Simulation summary

CaPaF6 (space group Fm-3m) by r2SCAN → volume 22 Å³/atom
Ba2ZnGa3 (space group Fmmm, no. 69) by r2SCAN → volume 29 Å³/atom
Ti4Mn3Rh (space group Pmmm, no. 47) by r2SCAN → volume 14 Å³/atom
Ba2PdAuSb2 (space group P-6m2, no. 187) by r2SCAN+rVV10 → volume 30 Å³/atom
Rb2Re3S6 (space group C2/c, no. 15) by r2SCAN → volume 23 Å³/atom
Sc2Co3Ge5 (space group C2/c, no. 15) by r2SCAN → volume 15 Å³/atom
Ca2Pd2AgIn5 (space group P4/mbm) by r2SCAN → volume 22 Å³/atom
C14 Laves phase DyMg2 by r2SCAN → volume 26 Å³/atom [experimental value: volume 25.53 Å³/atom (diffraction)]
RhInSn (space group I4/mmm, no. 139) by r2SCAN → volume 21 Å³/atom
elpasolite Cs2NaErF6 by r2SCAN → volume 18 Å³/atom
Ba2PdCuSb2 (space group P-6m2, no. 187) by r2SCAN+rVV10 → volume 29 Å³/atom
Hf6CuIn2 (space group P-62m, no. 189) by r2SCAN → volume 21 Å³/atom
Ba2ZnNpO6 (space group Fm-3m, no. 225) by r2SCAN → volume 15 Å³/atom
Zr3Ir2PdZnGa2 (space group Amm2) by r2SCAN → volume 17 Å³/atom
Ba2Co2As2N (space group P-1, no. 2) by r2SCAN → volume 21 Å³/atom
Mg2CoIn (space group Cmcm, no. 63) by r2SCAN → volume 19 Å³/atom
Pd4Au2Ga (space group P1, no. 1) by r2SCAN → volume 16 Å³/atom
Ba3Mg2Ag2Au4 (space group P-3m1, no. 164) by r2SCAN → volume 29 Å³/atom
PdGaO2 (space group P63/mmc) by r2SCAN → volume 11 Å³/atom
Sc8PtAg2 (space group C2/m, no. 12) by r2SCAN → volume 22 Å³/atom
Sc2TaCo3 (space group Cmmm, no. 65) by r2SCAN → volume 15 Å³/atom
BaSr2SnN (space group P4/mmm, no. 123) by r2SCAN+rVV10 → volume 30 Å³/atom
BaP3 (space group C2/m, no. 12) by r2SCAN → volume 25 Å³/atom
SrInGa2 (space group Pnma, no. 62) by r2SCAN → volume 25 Å³/atom
Ba2Ag5In3 (space group Ibam, no. 72) by r2SCAN → volume 26 Å³/atom
Sr3Al3Ge2SbO14 (space group P321) by r2SCAN → volume 13 Å³/atom
NaV2SbO8 (space group C2/m) by r2SCAN → volume 14 Å³/atom
CsCr3V2Se8 (space group C2/m, no. 12) by r2SCAN → volume 22 Å³/atom
Tl3Cd2NpSe6 (space group C2/m) by r2SCAN+rVV10 → volume 27 Å³/atom
ZrCu3Si2 (space group C2/m) by r2SCAN → volume 14 Å³/atom
Ba8NiAu3 (space group C222, no. 21) by r2SCAN → volume 48 Å³/atom
CaNi4GeP2 (space group P4/mmm, no. 123) by r2SCAN → volume 14 Å³/atom